First-principles data

[r²SCAN+rVV10] monoclinic ThTiCl₈ (C2, monoclinic): magnetization M = 0.00 μ_B/atom
[a calculation of effective masses (r²SCAN on HSE06's structure, without spin-orbit coupling)] orthorhombic Al₄P₂S₃ (Cmc2₁, orthorhombic): minimum eigenvalue of the hole effective-mass tensor = 3.02 m_0, highest hole effective mass in any crystal direction = 18.23 m_0, energy separation to the next band at the valence band maximum = 0.06 eV, smallest splitting between the lowest and next conduction bands near the conduction band minimum = 0.17 eV, minimum energy spacing between the highest and second-highest valence bands near the band edge = 0.00 eV, splitting between the spin-up and spin-down conduction band minima = 0.00 eV
[HSE06] tetragonal Na₂SrTa₂O₇ (I4/mmm, tetragonal): theoretical electronic band gap = 3.61 eV
[Boltzmann equation in PET-OMAD (on a structure that the potential relaxed and DFT didn't)] ZrO2 (Pca21), temperature: 300: MFP below which phonons contribute 50% of κ_lat at 300 K (ML potential, BTE) = 25.3 nm
[r2SCAN] tetragonal Rb₅TlS₄ (P4̄2m, tetragonal): theoretical smallest valence-to-conduction band separation at the same k-point = 1.07 eV
[r2SCAN] tetragonal Ca₂AlGe₂ (P4/mbm, tetragonal): volume per atom = 22.3 Å³/atom
[r2SCAN] monoclinic Li₄TiGeO₆ (C2/m, monoclinic): highest principal lattice thermal conductivity (LTC) at 300 K from an r2SCAN phonon BTE calculation = 4.92 W m-1 K-1, Λ at κ_cum/κL = 0.5 (r2SCAN phonon BTE, 300 K) = 13.1 nm, r2SCAN-BTE orientationally averaged lattice thermal conductivity at 300 K in the isotopically pure limit = 4.14 W m-1 K-1, Γ_4ph/Γ_total of heat-carrying phonons at 300 K (r2SCAN, BTE) = 21 %
[r2SCAN] CaZnGa (P-6m2): volume per atom = 21.1 Å³/atom
[PBEsol] Na5TiNb3O12 (P3), window: 120 400: Raman efficiency of the most intense line between 120 and 400 cm⁻¹ = 1017.1 10⁻⁹ per cm and steradian, total Raman dS/dΩ (non-LO modes, 120–400 cm⁻¹) = 6570.0 10⁻⁹ per cm and steradian, area of the most intense Raman band in the 120–400 cm⁻¹ range as a percentage of the full-spectrum area = 8 %, maximum zone-center phonon frequency without the nonanalytic correction = 864 cm-1
[r2SCAN] 1T-ZrTe2 (P-3m1): volume per atom = 32.5 Å³/atom
[r2SCAN] orthorhombic Na₂NiP₂ (Cmcm, orthorhombic): volumetric mass density = 2.88 g/cm^3, energy above the convex hull of competing phases = 16 meV per atom, cohesion energy = 3.24 eV/atom
[r2SCAN] tetragonal Li₂ZnZrO₄ (I4̄m2, tetragonal): volumetric mass density = 4.91 g/cm^3, energy above the convex hull of competing phases = 46 meV per atom, cohesion energy = 5.29 eV/atom
[rev-vdW-DF2] RbI2 (P-1): formation energy = -1.00 eV/atom
[time-dependent r²SCAN] monoclinic Li₂Mo₃Ir₁₅ (C2/m, monoclinic): main EELS peak energy (TDDFT) = 30.7 eV
[r²SCAN with independent particles and r²SCAN's gap, at long wavelengths] tetragonal ordered ZnSn₀.₅Si₀.₅Sb₂ (I4̄, tetragonal): zero-frequency birefringence at the independent-particle level = 0.011, index of refraction n(λ → ∞) at the independent-particle level = 3.99
[HSE06] romarchite (SnO): volume per atom = 18.1 Å³/atom; vs expt.: volume = 17.48 Å³/atom (diffraction)